Simulation summary

r²SCAN run on As1 Lu1 O6 Ra2 (space group Fm-3m) finished: atomic volume = 14.0 Å^3/atom
PBE run on F1 Ga1 S1 (space group P-6m2) finished: atomic volume = 18.6 Å^3/atom
r2SCAN+rVV10 run on Ga1 Hg2 Li1 Se4 (space group I-4) finished: atomic volume = 25.6 Å^3/atom
r²SCAN run on Ag1 H2 Rh2 (space group I4/mmm) finished: atomic volume = 10.0 Å^3/atom
r2SCAN+rVV10 run on In4 Mo1 S2 (space group P3m1) finished: atomic volume = 22.6 Å^3/atom
r²SCAN run on Re2 Ti1 W1 (space group Fm-3m) finished: atomic volume = 15.1 Å^3/atom
r²SCAN run on H1 K2 Nb1 O4 (space group Cm) finished: atomic volume = 13.4 Å^3/atom
r²SCAN run on ilmenite-type CaPbO3 finished: atomic volume = 14.5 Å^3/atom
r2SCAN+rVV10 run on I6 La1 Li1 Rb2 (space group I4/m) finished: atomic volume = 42.3 Å^3/atom
r2SCAN+rVV10 run on Li4Ta2O5 (space group Pmma) finished: atomic volume = 10.2 Å^3/atom
rev-vdW-DF2 run on Cl3 F1 Sn1 (space group P63/m) finished: atomic volume = 27.9 Å^3/atom
r²SCAN run on Cl4 Cs3 Tl1 (space group Pm-3m) finished: atomic volume = 40.6 Å^3/atom
r²SCAN run on ordered Ba0.5Ca0.5RhH3 (space group P4mm) finished: atomic volume = 11.0 Å^3/atom
r²SCAN run on chalcopyrite CdGeAs2 (space group I-42d) finished: atomic volume = 25.3 Å^3/atom
PBEsol run on NaSnF3 (space group R3c) finished: atomic volume = 16.8 Å^3/atom
r2SCAN+rVV10 run on Hg1 Pt2 Te2 (space group R-3m) finished: atomic volume = 22.7 Å^3/atom
PBEsol run on Sc3MgZr4Pt8 (space group Pm-3m) finished: atomic volume = 17.6 Å^3/atom
r²SCAN run on Cd1 K1 N3 O6 (space group R3) finished: atomic volume = 13.7 Å^3/atom; vs measured: volume = 13.80 Å³/atom (diffraction)
rev-vdW-DF2 run on Bi1 Li1 O3 (space group R3c) finished: atomic volume = 11.8 Å^3/atom
r²SCAN run on Ag1 Te1 Tl1 (space group F-43m) finished: atomic volume = 29.2 Å^3/atom; vs measured: Ag1 Te1 Tl1 (Pnma): volume = 27.63 Å³/atom (diffraction)
r²SCAN run on Ho1 Nb21 O54 (space group P2) finished: atomic volume = 13.9 Å^3/atom
r²SCAN run on Bi1 Li2 Na11 (space group P4/mmm) finished: atomic volume = 33.9 Å^3/atom
r²SCAN run on Ca2 Cu1 N2 (space group I4/mmm) finished: atomic volume = 15.4 Å^3/atom
r²SCAN run on Pt3Al5Si (space group Imm2) finished: atomic volume = 16.8 Å^3/atom